Calculated properties

rock-salt yttrium monobismuthide was studied in DFT-PBEsol (remark: without dispersion, so weakly bound layers or chains may lie too far apart), where its lattice constant a equals 6.239 Å. Experimentally, it has a = 6.261 Å. Au5Ca [F-43m, cubic] was studied in DFT-r2SCAN, where its lattice constant a equals 7.796 Å. Measurements on it find a = 7.747 Å (powder). Within DFT-r2SCAN, zb-AlN:Sc with Sc on 45.8% of cation sites (stress-free, one quasi-random Al26Sc22N48 cell) is found to have a lattice constant a of 4.600 Å. a rutile TiO2 supercell (8 formula units) with 1 Si substituting for Ti ((101) film clamped to the lattice of MoO2, space group P1, the ideal rutile cell's axes) was studied in DFT-PBEsol (remark: not checked against measurements), where its lattice constant a equals 4.654 Å, its lattice constant b equals 4.846 Å, its lattice constant c equals 2.874 Å, its volume per formula unit equals 32.37 Å³ and its largest deviation of a cell angle from 90° equals 2.6 degrees. Within DFT-HSE06, polar orthorhombic (Pca21) HfO2 with V on 6.25% of the cation sites and N on 3.12% of the anion sites (stress-free, one quasi-random Hf30V2O62N2 cell) (remark: not checked against measurements) is found to have a lattice constant a of 5.266 Å, a lattice constant b of 5.015 Å and a lattice constant c of 5.055 Å. Within DFT-PBEsol, layered hexagonal (held flat) AlN with Ga on 16.7% of the cation sites (stress-free, one quasi-random Al40Ga8N48 cell) is found to have a lattice constant a of 3.304 Å and a lattice constant c of 4.231 Å. zb-AlN:B with B on 2.08% of cation sites (stress-free, one quasi-random Al47BN48 cell) was studied in r2SCAN+rVV10 (remark: not checked against measurements), where its lattice constant a equals 4.351 Å. Within DFT-PBEsol, layered hexagonal AlN co-doped with 16.7 cat% Mg and 16.7 cat% Ti, held flat (stress-free, one quasi-random Al32Mg8Ti8N48 cell) (remark: not checked against measurements) is found to have a lattice constant a of 3.374 Å and a lattice constant c of 4.183 Å. Within DFT (LDA), polar orthorhombic HfO2 with Ti substituting for 3.12% of the cations (stress-free, one quasi-random Hf31TiO64 cell) (remark: not checked against measurements) is found to have a lattice constant a of 5.176 Å, a lattice constant b of 4.968 Å and a lattice constant c of 4.990 Å. a (110) superlattice of perovskite SrTiO3 and BaTiO3 (1 and 3 cation planes in turn, stress-free, space group Pm, pseudocubic axes a ≤ b) was studied in DFT-PBEsol (remark: not checked against measurements), where its lattice constant a equals 3.970 Å, its lattice constant b equals 3.970 Å, its lattice constant c equals 3.957 Å, its volume per formula unit equals 62.36 Å³, its mean bond angle at the anions that join octahedra equals 173.0 degrees and its largest deviation of a cell angle from 90° equals 0.2 degrees. zb-AlN:La with La on 25% of cation sites (stress-free, one quasi-random Al36La12N48 cell) was studied in DFT (LDA) (remark: not checked against measurements), where its lattice constant a equals 4.613 Å. Within DFT-HSE06, polar orthorhombic HfO2 with Sn substituting for 12.5% of the cations (stress-free, one quasi-random Hf28Sn4O64 cell) (remark: not checked against measurements) is found to have a lattice constant a of 5.279 Å, a lattice constant b of 5.024 Å and a lattice constant c of 5.071 Å.